First-principles data

AgNiNbO4 [P4322] was studied in PBE+U, where its ΔEf equals -1.87 eV per atom.
wurtzite InN [P63mc] was studied in PBE+D3(BJ) (remark: without LO-TO splitting), where its highest optical phonon frequency at Γ equals 555 1/cm. When InN (F-43m) is measured, the highest zone-centre phonon is 457 cm⁻¹ (film, Raman scattering).
Ge3Cd3STe5 [Pmmm] was studied in MACE-MPA-0 (machine-learned potential), where its V/N equals 26.9 A^3/atom.
KNaH4N2 [Pm] (at 3 GPa) was studied in DFT-LDA, where its calculated electronic band gap equals 2.23 eV.
Zn2SeTe [P-4m2] (-0.5% (100) biaxial strain) was studied in DFT-LDA, where its calculated electronic band gap equals 0.77 eV. As measured, unstrained ZnSe0.5Te0.5 (alloy, F-43m) has a band gap of 2.3 eV.
Ti3PtSi4 [Pm] (-1.6% biaxial strain in the (001) plane) was studied in MACE-MPA-0 (machine-learned potential), where its V/N equals 14.6 A^3/atom.
Mg5S3Se2 [R3m] was studied in DFT-LDA, where its hole conductivity effective mass (directional harmonic mean) equals 0.667 m_e.
Within DFT (PBE), Ga7N3As3Sb [R3m] is found to have a ΔEf of 0.01 eV per atom.